W2GaC (R3m), (0001) plane strained biaxially by +2.4% by optB86b-vdW → calculated bandgap 0.00 eV
Si (C2/m) by HSE12s → calculated direct band gap 1.062 eV [experiment: Si (Fd-3m): smallest direct gap 3.48 eV]
MgCdHgS3 (P3m1) by PBEsol (remark: doubtful) → average ε_∞ 6.979, lattice thermal conductivity at 300 K, averaged over x, y and z 3.341 W/m·K, lattice thermal conductivity perpendicular to the c axis at 300 K 4.178 W/m·K, c-axis lattice thermal conductivity at 300 K 1.667 W/m·K, average lattice thermal conductivity of the isotopically pure crystal at 300 K 3.406 W/m·K, long-wavelength index of refraction (isotropic average) 2.642
NaPbSb (P4/nmm) by PBEsol → bulk modulus B_0 22 GPa
Hg2Mg2Se3Te (P-4m2), (100) plane strained biaxially by -0.8% by HSE06 → length of lattice vector c 12.04 Å, density 5.832 g/cm^3, average nearest-neighbour interatomic distance 2.636 Å, minimum first-shell distance around Hg 2.681 Å, longest Hg bond length in the first coordination shell 2.795 Å, strain along the (100) plane normal 0.741 %
3R-WS2 (R3m), P = 6 GPa by MACE-MPA-0+D3(BJ) (machine-learned potential) → volume 16.3 Å^3/atom [experiment: WS2 (R3m) at ambient pressure: volume 17.74 Å³/atom (diffraction)]
TiPt2Ge3 (Pm) by PBEsol → formation energy per atom -0.47 eV/atom
MgVGe (P4/nmm), at 2 GPa by r2SCAN → change in cell volume -1.934 %
CdGa4Bi4Te (R3m), (11-20) plane strained biaxially by +1.5% by vdW-DF-C09 → calculated bandgap 0.00 eV
In2AlGa3Sb6 (P1) by r2SCAN+D3(BJ) (remark: doubtful: it includes the strain energy of another functional's geometry) → formation energy per atom -0.21 eV/atom
NiCu7 (Fm-3m) by PBEsol → electronic density of states near the Fermi level (within about 0.2 eV) 0.339 states/eV per atom, Voigt–Reuss–Hill shear modulus 65.43 GPa, Young's modulus (Voigt–Reuss–Hill average) 174.7 GPa, C11 223.1 GPa, C12 153.3 GPa, C44 99.59 GPa
Ca3In6Bi2Sb (C2/m) by LDA → calculated bandgap 0.00 eV
monoclinic InTaO4 by HSE06+BSE → binding energy of the lowest Q = 0 exciton 0.551 eV, n_BSE(589 nm) 2.258
AgAu3In8 (Pm-3m) by LDA → calculated bandgap 0.00 eV
TiNiPd2 (P4/mmm), P = 3 GPa by optB86b-vdW → calculated bandgap 0.00 eV
W4S3Se5 (P3m1), (0001) plane strained biaxially by -1.2% by r2SCAN+D3(BJ) → lattice parameter a 3.208 Å, length of lattice vector c 25.78 Å, density 8.864 g/cm^3, average nearest-neighbour interatomic distance 2.461 Å, minimum first-shell distance around Se 2.512 Å, longest Se bond length in the first coordination shell 2.518 Å
CaLaIn4 (Imm2), -2% uniaxial strain parallel to [100] by r2SCAN (remark: without LO-TO splitting) → ω_max(Γ) 160 cm⁻¹
Hf2TeSeS8 (P-1) by DD-RSH-CAM → calculated bandgap 0.97 eV
H4NF (P63mc), at 6 GPa by HSE06 (remark: doubtful: two programs disagree under PBEsol) → length of lattice vector c 5.718 Å [experiment: H4NF (wurtzite (B4), P63mc) at ambient pressure: a = 4.441, c = 7.173 Å]
Mg5S3Se2 (Cm), (001) plane strained biaxially by -1.2% by PET-OMAD-S (machine-learned potential) → strain energy 1.265 meV/atom, ⟨σ_∥⟩ (tension positive) -0.698 GPa
TiZrTa2Ge2 (I4mm) by PET-MAD-S 1.6 (machine-learned potential) → C11 156.7 GPa, C12 161.0 GPa, C13 68.76 GPa, C33 287.2 GPa, C44 61.34 GPa
PtAu5 (Cmmm), (100) biaxial strain, ε_∥ = -3.6%, ε_⊥ = 0 by r2SCAN → calculated bandgap 0.00 eV
Li2BaAsP (I4mm) by PBEsol (remark: without LO-TO splitting) → ω_max(Γ) 383 cm⁻¹
Cs2MgPbSe4 (I-42m), in the Cs2MgPbTe4 lattice by PBEsol+D3 (remark: without LO-TO splitting) → ω_max(Γ) 254 cm⁻¹